Computed values

With rVV10, we obtain for HfZrS2Te2 in Cm, No. 8 ((100) in-plane biaxial strain of +1%) a lowest optical phonon at the zone centre (negative if imaginary) of 57.96 cm⁻¹.
With HLE17, we obtain for CuAgGa2S2Se2 in P1, No. 1 a theoretical smallest direct gap of 1.291 eV.
Calculations on MgTe in F-43m (+0.8% uniaxial strain along [001]) with PBEsol yield a theoretical smallest direct gap of 2.334 eV. Experimentally, unstrained MgTe (F-43m) has a band gap of 3.5 eV (quoted in the Experimental column of Table 1).
With r2SCAN, we obtain for Cd2Zn2S3Se in Cmm2 (+1.2% uniaxial strain along [010]) a volume of 23 Å³ per atom.
Calculations on MgYNO in Pmc21 with HSE06 yield a bulk modulus of 124 GPa.
Calculations on KAuS in Cmcm, No. 63 with MACE-MPA-0 (machine-learned potential) (remark: doubtful: it relaxed to a cell whose proportions differ from the given one's by over 8%) yield a volume of 30 Å³ per atom. In experiments on KAuS (Cmcm), the volume is 26.89 Å³/atom (diffraction).
With HSE06, we obtain for Cu2SnGeTe4 in Fmm2, No. 42 (fixed Na2SnGeTe4 cell) (remark: doubtful) a theoretical band gap of 0.4 eV.
With optB88-vdW, we obtain for Ca2IrPt3 in R-3m a bulk modulus of 144 GPa.
With PBEsol0, we obtain for HfSSe in P3m1, No. 156 (P = 2 GPa) a theoretical band gap of 1.6 eV.
Calculations on CaGe4O9 in C2, No. 5 with vdW-DF3-opt1 yield a volume of 12 Å³ per atom.
With PBEsol, we obtain for aluminum selenide (Al2Se3) in R-3c, No. 167 (remark: without LO-TO splitting) a highest zone-center phonon frequency of 361 cm⁻¹.
Calculations on Rh2Ni2MgIn3 in Fmmm, No. 69 with r2SCAN yield a formation energy of -0.3 eV per atom.